Simulation summary

titanium trisulfide (P21/m, monoclinic), Te on the S site (site 2 of 3), on 1 of 24 sublattice sites by PBE0-1/3 → theoretical maximum gap around the Fermi energy 2.355 eV, theoretical HOMO-LUMO gap 2.355 eV; vs lab value: TiS3 (P21/m): optical gap = 1.07 eV (at an unstated temperature, from the photocurrent's spectrum, on interconnected ribbons)